DFT results

## SiGe (No. 1), neutral Ge-site vacancy (site 6 of 6), 24-atom supercell, Ge-rich conditions
PET-OMat-S (machine-learned potential) results
defect formation energy: 2.39 eV

## (10-11) ilmenite NaSbO3 surface, film thickness 9.0 Å
PBE results
IP: 6.25 eV

## (100) Ni2YB2C surface (No. 139), film thickness 7.0 Å
PBEsol results
γ_surf: 2.44 J m⁻²

## SnTiS4 (P-3m1), V substituting for Ti, 1 in 4
LDA results
largest local magnetic moment (spin contribution): 0.884 μ_B

## (111) bcc In surface, film thickness 6.6 Å
PBE results
work function Φ: 3.83 eV
observed: In (phase not stated): work function = 4.12 eV (polycrystal or average over low-index faces)

## ZnMg4O5 (No. 71)
SevenNet-l3i5 (machine-learned potential) results
minimum optical phonon frequency ω_min at the Γ point (imaginary modes negative): 130.5 cm-1

## (010) BiMg2 surface (No. 38), film thickness 7.1 Å
PBEsol results
computed Eg: 0.00 eV

## MgNSe3 (No. 148), freestanding sheet, 2-layer
LDA results
work function Φ: 5.57 eV

## (001) orthorhombic NiSi surface (No. 62), film thickness 11.2 Å
PBEsol results
work function Φ: 4.33 eV
observed: NiSi (Pnma): work function = 4.82 eV

## α-SnO (P4/nmm), sheet, 2 layers
PBE+D3(BJ) results
electron affinity χ: 3.49 eV
observed: SnO (P4/nmm): electron affinity = 3.8 eV (printed film about 4 nm thick, UPS)

## Zn6Ga2AlBN8 (P1)
PBEsol results
theoretical density: 4.759 g/cm3
avg. NN distance rNN: 1.802 Å
a-axis lattice constant: 5.486 Å
lattice constant b: 6.303 Å
lattice parameter c: 7.528 Å
average distance from Al to its 4 nearest neighbors: 1.916 Å

## B3BiAsSb (P3m1), (11-20) surface, 5.5 Å film
PET-OMat-S (machine-learned potential) results
γ_surf: 0.89 J m⁻²

## Ga3AsP2 (P21), Sn substituting for Ga (site 2 of 3), 1 in 12
PBEsol results
a-axis lattice constant: 3.976 Å
lattice constant b: 6.403 Å
lattice parameter c: 10.31 Å
average bond length at the dopant site (4 nearest neighbors): 2.558 Å
per-atom volume change ΔV/V0: 2.747 %

## HfZrTiN3 (P3m1), neutral Ti vacancy, 24-atom cell
optB88-vdW results
density of states within about 0.4 eV of the Fermi energy: 0.304 states/eV per atom

## Na2CO3 (No. 12)
PBE results
a-axis lattice constant: 8.958 Å
lattice constant b: 5.332 Å
lattice parameter c: 6.161 Å
observed: a = 8.92, b = 5.245, c = 6.05 Å (single crystal, 295 K, single-crystal X-ray diffraction, on the paper's own axes)

## Sn4PbGeTe6 (C2/m)
r2SCAN results
theoretical density: 6.612 g/cm3
avg. NN distance rNN: 3.112 Å
a-axis lattice constant: 23.20 Å
lattice constant b: 4.477 Å
lattice parameter c: 7.796 Å
interaxial angle β in the conventional cell: 109.4 degrees

## ZrHfSe3Te (No. 6), In-on-Zr substitution, 1/4 substitution
optB88-vdW results
remark: doubtful
density of states within about 0.4 eV of the Fermi energy: 0.191 states/eV per atom

## Nb2Ti2C3N (No. 139)
PBE results
remark: doubtful: it includes the strain energy of another functional's geometry
formation energy from the elements: -0.93 eV per atom

## Zr2CN (No. 6), Cl-on-C substitution (site 2 of 4), 25% Cl doping
r2SCAN results
a-axis lattice constant: 5.665 Å
lattice constant b: 3.272 Å
lattice parameter c: 11.44 Å
average bond length at the dopant site (6 nearest neighbors): 2.602 Å
per-atom volume change ΔV/V0: 5.362 %

## NaNO2 (Imm2), (110) surface, 15.2 Å film
r2SCAN results
electron affinity χ: 3.23 eV

## BaI2 (Pnma)
LDA results
highest Γ-point phonon frequency of the simulation cell: 119.6 cm-1

## GaInSe2 (No. 160), Co-on-In substitution, 1/7 substitution
LDA results
remark: doubtful
total spin moment per cell: 2.074 μ_B

## Al3InSc2N6 (No. 157)
PET-OMat-S (machine-learned potential) results
cell volume per atom: 12.8 Å3/atom

## NbN (No. 164)
r2SCAN results
a-axis lattice constant: 2.925 Å
lattice parameter c: 5.849 Å